DFT results

Crystal & Symmetry & System & measured & Theory & Mean atomic volume [Å3/atom] \\
\hline
Hf₂SSe₃ & P3m1 & -3% biaxial strain in the (0001) plane & - & rev-vdW-DF2 & 23.0 \\
CsRbIrCl₄Br₂ & I4̄m2 & +3.6% biaxial strain in the (001) plane & - & PBEsol & 29.7 \\
hafnium platinum selenide (Hf₃PtSe₈) & P1 & -2% biaxial strain in the (001) plane & - & HSE06+D3 & 24.0 \\
Li₂CdMg intermetallic & F4̄3m & - & - & r2SCAN & 19.3 \\
hafnium titanium germanide (HfTiGe) & P6̄2m & - & - & PBEsol & 17.2 \\
1T-WS2 & P-3m1 & - & WS2 (R3m): volume = 17.74 Å³/atom (diffraction) & rev-vdW-DF2 & 17.9 \\
strontium gold copper phosphide (Sr₂AuCuP₂) & P6̄m2 & - & - & HSE06 & 22.1 \\
LaCo₂SiN & Cmcm & - & - & r2SCAN & 13.8 \\
C₈H₂₀Cu₂I₂N₄S₄ & P1̄ & - & volume = 12.75 Å³/atom (296 K, diffraction) & r2SCAN+D3(BJ) & 12.1 \\
Cd₂HgSe₂Te & P3m1 & - & - & MACE-MPA-0 (machine-learned potential) & 32.5 \\
Ag₂ZnSnSeTe₃ & Cm & - & - & PBEsol & 29.7 \\
Y2GeBr2 & P-3m1 & - & - & rev-vdW-DF2 & 28.6 \\
hafnium tin platinum selenide (HfSnPt₂Se₈) & P2/m & -0.75% biaxial strain in the (001) plane & - & r2SCAN+rVV10 & 23.7 \\
iron cobalt germanide (Fe₂CoGe) & P4/mmm & - & - & MACE-MPA-0 (machine-learned potential) & 11.9 \\
titanium germanide (Ti₈Ge) & I4/mmm & +1% uniaxial strain along [110] & - & PBEsol & 16.2 \\
GeSnSTe & P4/mmm & - & - & PET-MAD-S 1.6 (machine-learned potential) & 26.5 \\
Ti₄IrNiAl₆ intermetallic & Imm2 & - & - & r2SCAN & 14.9 \\
Y3CuSe6 & P-1 & +1% uniaxial strain along [001] & - & PBEsol & 24.1 \\
lead magnesium selenide (Pb₂MgSe₃) & Immm & - & - & PBEsol & 25.8 \\
Cd₄S₃Te & Cmmm & - & - & r2SCAN & 22.3 \\
hafnium tungsten titanium carbide (HfWTi₃C₅) & R3m & - & - & PBEsol & 10.4 \\
TaMo8 & I4/mmm & at 4.5 GPa & - & PBEsol & 15.3 \\
hafnium telluride (Hf₃Te₂) & I4/mmm & +2.25% uniaxial strain along [100] & - & r2SCAN+D3(BJ) & 24.8 \\
AsOF & Cc & at 2 GPa & - & HSE06+D3 & 15.3 \\
Ca₂Ag₃Ga intermetallic & R3̄m & - & - & r2SCAN & 21.4 \\
Ba3RhC3N3 & P63/m & at 4 GPa & - & CHGNet 0.3.0 (machine-learned potential) & 19.2 \\
Ti5Ga3 & Cmmm & - & Ti5Ga3 (P63/mcm): volume = 16.55 Å³/atom (diffraction) & PET-MAD-S 1.6 (machine-learned potential) & 16.0 \\
Ti₂Pd₂SiGe & P2₁/m & at 8 GPa & - & PET-OMat-S (machine-learned potential) & 14.7 \\
Nb₅Ni₂ intermetallic & I4/mmm & - & - & r2SCAN+rVV10 & 15.8 \\
L10 AuCu & P4/mmm & - & volume = 14.39 Å³/atom (diffraction) & PBEsol & 14.2 \\
WNi₇ intermetallic & P6̄m2 & -3% uniaxial strain along [1-100] & - & PET-OMat-S (machine-learned potential) & 11.2 \\
Nb₂GaC MAX phase & - & - & - & r2SCAN+SOC & 14.4 \\